MACE-MPA-0 (machine-learned potential) run on MgGeAsP [I212121, #24], 1 + 1 superlattice finished: volume = 23.8 Å³/atom
r2SCAN+D3(BJ) run on NbTaZrHfSe8 [P2/m, #10], 1 + 1 superlattice finished: density = 6.939 g/cm³, mean distance to the nearest neighbour = 2.616 Å, lattice constant a = 6.284 Å, lattice constant b = 3.606 Å, lattice constant c = 12.41 Å, β of the conventional cell = 90.17 °
LDA run on WSSe, freestanding sheet, two layers, parallel, S over W finished: binding energy of the two layers = 0.208 J/m²
GW (G₀W₀@PBE) run on YLaCl6 [P-6, #174] (remark: doubtful) finished: calculated band gap = 8.29 eV
PBE run on AgPt [Pmmn], 2 + 2 superlattice finished: mean distance from Pt to its 12 nearest neighbours = 2.851 Å
PET-MAD-S 1.6 (machine-learned potential) run on ordered AlSb0.5As0.5 [Pmm2, #25], 3 + 3 superlattice finished: shear modulus (Hill average) = 33.44 GPa, Young's modulus (Hill average) = 84.12 GPa, Poisson's ratio (Hill average) = 0.258, Vickers hardness (empirical estimate) = 5.049 GPa, longitudinal speed of sound in a polycrystal = 5.069 km/s, transverse speed of sound in a polycrystal = 2.895 km/s
PBE+D3(BJ) run on Mo4S3Se4Te [P3m1, #156] finished: volume = 19.2 Å³/atom
HSEsol run on cubic LaAlO3 [Pm-3m] finished: calculated band gap = 4.79 eV; vs experimental value: LaAlO3 (amorphous): band gap 5.6 eV
PET-OMat-S (machine-learned potential) run on ferroelectric lithium niobate [R3c, #161] finished: volume = 11.1 Å³/atom; vs experimental value: volume 10.62 Å³/atom (293 K, diffraction)
PBEsol run on cubic perovskite strontium zirconate finished: mean electron effective mass = 0.49 m_e
r2SCAN run on ZrHfLaCsO6 [Amm2, #38], 2 + 2 superlattice finished: mean electron effective mass = 0.72 m_e
PBE run on ordered Al0.5Ga0.5N [Pmn21, #31], 2 + 2 superlattice finished: mean electron effective mass = 0.23 m_e